Computed values

According to r2SCAN+U, AlW₃O₈ (P1̄) (remark: without LO-TO splitting) has a highest optical phonon frequency at Γ of 842 cm⁻¹.
According to DFT (r2SCAN), cubic BaZrO3 (Pm-3m) (remark: without LO-TO splitting) has a highest optical phonon frequency at Γ of 495 cm⁻¹. In the lab, BaZrO3 (Pm-3m) shows a highest zone-centre phonon of 520 cm⁻¹ (cubic perovskite, ceramic, IR spectroscopy).
At the DFT (r2SCAN) level, KLaW₂O₈ (I4̄) (remark: without LO-TO splitting) shows a highest optical phonon frequency at Γ of 935 cm⁻¹.
According to PBEsol+U, CrTaO4 (P2/c) (remark: without LO-TO splitting) has a highest optical phonon frequency at Γ of 805 cm⁻¹.
At the DFT (r2SCAN) level, SrLaAlHfO₆ (R3) (remark: without LO-TO splitting) shows a highest optical phonon frequency at Γ of 795 cm⁻¹.
According to HSEsol, HgCdSeS (R3m) (remark: without LO-TO splitting) has a highest optical phonon frequency at Γ of 261 cm⁻¹.
At the DFT (r2SCAN) level, CaTiO3 (Pbcm) (remark: without LO-TO splitting) shows a highest optical phonon frequency at Γ of 827 cm⁻¹.
At the r2SCANh level, Hf₂TiO₆ (Pca2₁) (remark: without LO-TO splitting) shows a highest optical phonon frequency at Γ of 857 cm⁻¹.
According to r2SCAN+U, Bi₂₅FeO₃₉ (P1) (remark: without LO-TO splitting) has a highest optical phonon frequency at Γ of 647 cm⁻¹.